| Compound | Symmetry | Case | Functional | Remark | Result | experiment |
|---|---|---|---|---|---|---|
| HfCoP | Pnma | - | GGA-PBE | - | formation energy -1.14 eV/atom | - |
| VTaSi2 | R-3m | - | GGA-PBE | - | formation energy -0.02 eV/atom | - |
| orthorhombic perovskite BaTiO3 | - | - | GGA-PBEsol | - | volume 12.7 Å³/atom | volume 12.87 Å³/atom (diffraction) |
| LuAsSe2Te2 | P-6m2 | - | PBE+D3(BJ) | - | density 7.047 g/cm³; mean distance to the nearest neighbour 2.840 Å; lattice constant a 3.881 Å; lattice constant c 11.98 Å; mean distance from the Lu site to its 6 nearest neighbours 2.768 Å | - |
| InN | - | +1.5% biaxial strain in the (0001) plane, other dimensions held | GGA-PBE | - | energy relative to the unstrained cell 5.816 meV/atom; mean in-plane stress, positive in tension 4.164 GPa | - |
| MgCdSn2O6 | R3 | - | r2SCAN meta-GGA | doubtful: it includes the strain energy of another functional's geometry | formation energy -2.03 eV/atom | - |
| HfCoSi | F-43m | - | GGA-PBE | - | lattice constant a 5.783 Å; density 9.119 g/cm³; mean distance to the nearest neighbour 2.504 Å | - |
| Li4AgBr5 | I4/mmm | at 1 GPa | PET-MAD-S 1.6 (machine-learned potential) | - | volume 21.0 Å³/atom | - |
| FeB-type YPt | - | +1.2% uniaxial strain along [001] | r2SCAN meta-GGA | - | longest distance from Pt to its first shell of neighbours 3.056 Å; mean transverse strain -0.439 % | - |
| Li4SnSiP4 | Amm2 | - | GGA-PBEsol | - | lattice constant a 10.36 Å; lattice constant b 3.225 Å; lattice constant c 10.79 Å; density 2.750 g/cm³; mean distance to the nearest neighbour 2.396 Å; shortest distance from Li to its first shell of neighbours 2.402 Å | - |
| ScInN2 | P4/mmm | +2.4% uniaxial strain along [110] | r2SCAN meta-GGA | without LO-TO splitting | highest zone-center phonon frequency 536 cm-1 | - |
| Pb3S2Se | P2/m | - | PET-OMat-S (machine-learned potential) | - | bulk modulus 50 GPa | - |